compound & symmetry & system & method & result & experimental value \\
\hline
SnNb$_2$C MAX phase & - & - & DFT-r2SCAN & volume 15.9 Å³/atom & - \\
BaGd2ZnO5 & Pnma & - & r2SCANh & volume 14.2 Å³/atom & volume = 14.36 Å³/atom (diffraction) \\
CeB4 & P4/mbm & - & optB86b-vdW & volume 10.5 Å³/atom & volume = 10.64 Å³/atom (diffraction) \\
CaZn2P2 & P-3m1 & on the r2SCAN structure & PBEsol-1/2 & calculated least direct gap 2.02 eV & - \\
A15 Mo$_3$Si & Pm$\bar{3}$n & - & optB86b-vdW & volume 14.6 Å³/atom & volume = 14.58 Å³/atom (diffraction) \\
Bi$_{12}$GeO$_{20}$ & I23 & - & SCAN & elastic constant C33 129 GPa; elastic constant C44 27.1 GPa; elastic constant C66 27.1 GPa & C44 = 25.52 GPa (single crystal, 300 K) \\
Sn$_5$Ba & P6/mmm & - & HSEsol & Debye temperature 185 K & Debye temperature = 182 K (roughly, from the low-temperature heat capacity, on a single crystal) \\
half-Heusler BiPdEr & - & - & r2SCAN+D3 & elastic constant C33 150 GPa; elastic constant C44 47.7 GPa; elastic constant C66 47.7 GPa & - \\
cerussite (PbCO3) & Pnma & - & SCAN & volume 13.4 Å³/atom & volume = 13.54 Å³/atom (diffraction) \\
HgCr2S4 & Fd-3m & - & revPBE & net moment 0.86 μB/atom & saturation moment per atom = 0.8571 μB (2 K, SQUID magnetometry) \\
Th$_2$Se$_5$ & Pbcn & - & PBE0 & energy of formation -1.77 eV/atom & - \\
RbSn2Br5 & I4/mcm & - & BLYP & volume 40.5 Å³/atom & - \\
K$_4$Si$_{23}$ & Pm$\bar{3}$n & - & DFT-r2SCAN & energy of formation -0.03 eV/atom & - \\
CdSiP2 & I-42d & - & B3LYP & lattice constant a 5.759 Å; lattice constant c 10.640 Å & a = 5.678, c = 10.431 Å (chalcopyrite, 298 K) \\
cubic CdTe & - & - & r2SCAN-L & volume 35.5 Å³/atom & volume = 34.01 Å³/atom (diffraction) \\
Eu$_3$S$_4$ & I$\bar{4}$3d & - & revPBE & volume 23.2 Å³/atom & volume = 20.52 Å³/atom (diffraction) \\
half-Heusler TiCoSb & F-43m & - & DFT-HSE06 & Debye temperature 440 K & Debye temperature = 416 K (polycrystal, from elastic constants, from speeds of sound) \\
CdBiO$_2$Cl & P2$_1$/m & - & vdW-DF2 & lattice constant a 6.416 Å; lattice constant b 4.313 Å; lattice constant c 7.788 Å; cell angle β 98.91 degrees & a = 7.588, b = 4.14, c = 6.059 Å (293 K, powder X-ray diffraction, on the paper's own axes) \\
Ni$_3$B & Pnma & - & r2SCAN+D4 & volume 9.1 Å³/atom & volume = 9.48 Å³/atom (293 K, diffraction) \\
Re$_2$C & P6$_3$/mmc & - & HSEsol & elastic constant C33 1103 GPa; elastic constant C44 303 GPa; elastic constant C66 296 GPa & - \\
bixbyite In$_2$O$_3$ & Ia$\bar{3}$ & - & PBE+D3 & bulk modulus 151 GPa & bulk modulus = 184 GPa (powder, synchrotron XRD in diamond anvil cell at room temperature) \\
Ga$_5$Y$_3$O$_{12}$ & Ia$\bar{3}$d & - & HSE06+D3 & Debye temperature 588 K & Debye temperature = 585 K (garnet, from elastic constants) \\
AgCs$_2$F$_4$ & Cmce & - & DFT (LDA) & volume 18.9 Å³/atom & AgCs2F4 (I4/mmm): volume = 21.27 Å³/atom (diffraction) \\
KLuW2O8 & C2/c & - & rVV10 & longitudinal speed of sound 4.52 km/s; transverse speed of sound 2.27 km/s; Debye temperature 313 K & Debye temperature = 303 K (calorimetric, T^3 term of the low-temperature heat capacity) \\